Formula; Symmetry; Case; expt.; Functional; Result
Ba2SnTiO6; P4mm; -; -; PBE; volume 14.1 Å³/atom
Ba2BiTaO6; Pmm2; +3% biaxial strain in the (001) plane; -; PBE; "lattice constant a 4.201 Å; lattice constant b 8.282 Å; lattice constant c 5.285 Å; density 6.868 g/cm³; mean distance to the nearest neighbour 2.141 Å; shortest distance from Bi to its first shell of neighbours 2.174 Å"
baddeleyite-type TiO2; P21/c; at a pressure of 10 GPa; TiO2 (anatase, I41/amd) at ambient pressure: band gap 3.2 eV; SCAN; calculated band gap 2.51 eV
SnSb2Te4; -; two-dimensional crystal; -; LDA; electron affinity 4.52 eV